DFT results

ZrN [P63/mmc, hexagonal] / PET-OMat-S (machine-learned potential) / lowest optical phonon at the zone centre (negative if imaginary) 114.2 cm⁻¹
TaNbN2 [P-6m2, hexagonal] / PET-MAD-S 1.6 (machine-learned potential) / elastic constant C44 186.5 GPa / Poisson's ratio (Hill average) 0.211 / longitudinal speed of sound in a polycrystal 6.543 km/s / transverse speed of sound in a polycrystal 3.960 km/s / elastic Debye temperature 592.6 K
cubic perovskite BaFeO3, (001) in-plane biaxial strain of +0.5% / PBE / volume 12.5 Å³/atom; vs expt.: unstrained BaFeO3 (R3m): volume = 13.08 Å³/atom (293 K, diffraction)
HfTi3Si4 [Pmc21, orthorhombic] / PBEsol / formation energy -0.85 eV/atom
Cu3Bi [Fm-3m] / PET-MAD-S 1.6 (machine-learned potential) / volume 15.9 Å³/atom
B27 TiSi, (100) in-plane biaxial strain of +1.2% / PBE / volume 15.2 Å³/atom
HfTi3O8 [P2/m, monoclinic], (001) in-plane biaxial strain of -0.5% / PBEsol / hole mass (harmonic mean over directions) 2.289 m_e / energy relative to the unstrained cell 0.595 meV/atom / mean in-plane stress, positive in tension -1.534 GPa
paraelectric LiTaO3, uniaxially strained by -2.25% along [1-100] / SevenNet-l3i5 (machine-learned potential) / volume 10.9 Å³/atom; vs expt.: unstrained LiTaO3 (R3c): volume = 10.57 Å³/atom (293 K, diffraction)
SnPbO2 [Cmc21, orthorhombic], (001) in-plane biaxial strain of +4.5% / rev-vdW-DF2 / mean electron effective mass 0.30 m_e
TiW [Pm-3m, cubic], (001) in-plane biaxial strain of +0.5% / PBEsol (remark: without LO-TO splitting) / highest zone-center phonon frequency 247 cm-1
InGaSb2 [P3m1, trigonal] / PET-OMAD-S (machine-learned potential) / formation energy -0.08 eV/atom
MoS2, 2D form / r2SCAN / ionization energy 6.11 eV
Ag [Im-3m, cubic] / PBE+D3(BJ) / calculated band gap 0.00 eV; vs expt.: Ag (Fm-3m): band gap = 0 eV (a metal, no gap)
Ba2ZrSnO6 [P4/mmm, tetragonal] / MACE-MPA-0 (machine-learned potential) / volume 15.0 Å³/atom
cubic PbTiO3 [Pm-3m], started as Pm-3m / LDA / formation energy -2.57 eV/atom; vs expt.: PbTiO3 (P4mm): formation enthalpy = -1195 kJ/mol, or -2.4765 eV/atom (298 K)
Mo4RuCo [R-3m] / PBE (remark: doubtful: it includes the strain energy of another functional's geometry) / formation energy 0.68 eV/atom
In3Sn [Pmmn, orthorhombic] / MS2 / calculated band gap 0.00 eV; vs expt.: In3Sn (I4/mmm): band gap = 0 eV (a metal, no gap)
KLaTi2O6 [Amm2, orthorhombic] / r2SCAN / volume 12.0 Å³/atom
GaLuO3 [C2/m, monoclinic] / PBE / density 7.387 g/cm³ / mean distance to the nearest neighbour 1.927 Å / lattice constant a 13.23 Å / lattice constant b 3.313 Å / lattice constant c 6.120 Å / β of the conventional cell 101.2 °; vs expt.: GaLuO3 (phase not stated): density = 8.8 g/cm³
PbSeO3, 2D form, biaxially strained in plane by +1.5% / PBE / calculated smallest direct gap 3.749 eV
TiMoRu3Ir3 [P4mm, tetragonal] / BLYP (remark: doubtful: it includes the strain energy of another functional's geometry) / formation energy -0.30 eV/atom
Na2TaNbO6 [R-3] / PBE (remark: doubtful) / mean electron effective mass 0.48 m_e
LaN [P63mc, hexagonal], keeping the AcN lattice / r2SCAN / mean distance to the nearest neighbour 2.507 Å / mean distance from the La site to its 4 nearest neighbours 2.542 Å
SnF2 [Fm-3m, cubic] / SevenNet-l3i5 (machine-learned potential) / formation energy -2.25 eV/atom; vs expt.: SnF2 (monoclinic, C2/c): formation enthalpy = -649 kJ/mol
PbSi5N8 [I-4, tetragonal], keeping the GeSi5N8 lattice / PBE / calculated smallest direct gap 2.847 eV
TiGe [I-4m2, tetragonal] / PBE+SOC / volume 17.3 Å³/atom
In2GaPAs2 [P3m1, trigonal] / r2SCAN (remark: doubtful: it includes the strain energy of another functional's geometry) / formation energy -0.39 eV/atom
BaSrTi2O6 [I4mm, tetragonal], +3% [001]/[100] shear strain / PBEsol (remark: doubtful) / hole mass (harmonic mean over directions) 1.269 m_e
MgZnAl4O8 [F-43m], +2.25% biaxial strain in the (001) plane, other dimensions held / PBE0@PBE / calculated smallest direct gap 6.472 eV
MnNi4Co5 [P3m1, trigonal], uniaxially strained by +1.5% along [1-100] / MEAM (force field) / volume 11.2 Å³/atom
GaBiO4 [P3121, trigonal], +3% biaxial strain parallel to (0001), zero out-of-plane strain / PBE (remark: doubtful) / hole mass (harmonic mean over directions) 7.663 m_e
InGa3Se4 [P3m1, trigonal], (0001) in-plane biaxial strain of -1.5% / LDA / calculated smallest direct gap 0.779 eV